First-principles data

Compound, Space group, System, Functional, Remark, Volume [Å³ per atom], measured
MoTaNbC₃, P3̄m1, -, r2SCAN+rVV10, -, 10.8, -
BeHgZnSe₃, Imm2, -, DFT-PBEsol, -, 22.3, -
Hf₂N₂S, P3̄m1, at a pressure of 2 GPa, DFT-PBEsol, -, 13.8, -
rhombohedral sodium azide, -, -, PET-OMat-S (machine-learned potential), -, 15.2, -
1T-niobium ditelluride, P3̄m1, +2.25% [112̄0] uniaxial strain, vdW-DF-C09, -, 26.6, unstrained NbTe2 (C2/m): volume = 26.20 Å³/atom (diffraction)
ZrAl2, P6/mmm, -, DFT-HSE06, -, 17.9, -
VRhSb, F4̄3m, -, DFT-r2SCAN, -, 18.4, -
ST12 germanium, -, -, Tersoff (force field), -, 21.8, volume = 20.45 Å³/atom (diffraction)
AgHg₂GaTe₄, I4̄2m, "(001) biaxial strain, ε = +1.2%", HSEsol, -, 32.0, -
GaAl₃PAs₃, Amm2, "(001) biaxial strain, ε = +1.5%", PET-OMat-S (machine-learned potential), -, 23.3, -
Pb2AlNbO6, Fm-3m, -, SevenNet-l3i5 (machine-learned potential), -, 12.5, -
ordered Sc₀.₅Ga₀.₅N, P2/m, -, PET-MAD-S 1.6 (machine-learned potential), -, 10.4, -
TiPdGe, P6̄2m, -0.5% [112̄0] uniaxial strain, N12, -, 15.1, "unstrained TiPdGe (P-62m): volume = 15.52 Å³/atom (293 K, diffraction)"
ordered Al₀.₂₅In₀.₇₅Te, I422, -, PET-OMat-S (machine-learned potential), -, 32.2, -
La₃AsPSe, C2/c, -, SevenNet-0 (machine-learned potential), -, 28.6, -
YCoF₆, R3̄, -, DFT-r2SCAN, doubtful: two programs disagree under PBEsol, 14.8, -
Pb₂GeSSe₂, Imm2, -, DFT-PBEsol, -, 25.2, -
Ba₂MgCu, R3m, -, DFT-r2SCAN, -, 42.3, -
ordered Mg₀.₂₅Cd₀.₇₅O, Pmmm, -, DFT-PBEsol, -, 12.2, -
TaNi₂Si₂, I4/mmm, -, DFT-HSE06, -, 12.6, -
ordered Mg₀.₇₅Cd₀.₂₅O, Cmmm, at a pressure of 15 GPa, DFT-r2SCAN, -, 9.6, -
VIr₂Ni₂, C2/m, -, vdW-DF3-opt1, -, 12.5, -
CdCoSnSe4, I-4, -, r2SCAN0, not the ground state, 27.2, -
PtCuZn, I4mm, -, DFT (LDA), -, 12.7, -
tin carbide (SnC), P4₂/mnm, -, MACE-MPA-0 (machine-learned potential), -, 17.1, -
hafnium trisulfide (HfS₃), P2₁/m, +1.5% [010] uniaxial strain, r2SCAN+D3(BJ), -, 20.5, -
ordered Zr₀.₅Ti₀.₅Se₂, P2/m, -, rVV10, -, 24.2, volume = 23.13 Å³/atom (diffraction)
Al₅InAs₆, P3̄1m, -1% [11̄00] uniaxial strain, HSE03, -, 18.9, -
Sn₄TiS₄Se₆, P3m1, at a pressure of 1 GPa, rVV10, -, 24.2, -
hexagonal zinc telluride, P6₃mc, "(0001) biaxial strain, ε = +1.2%", DFT (LDA), -, 27.2, unstrained ZnTe (P63mc): volume = 27.59 Å³/atom (diffraction)
KHS, I4mm, -, SCAN, -, 24.9, -
Zr₅Li, P4/mmm, -, MS-PBEl, -, 22.4, -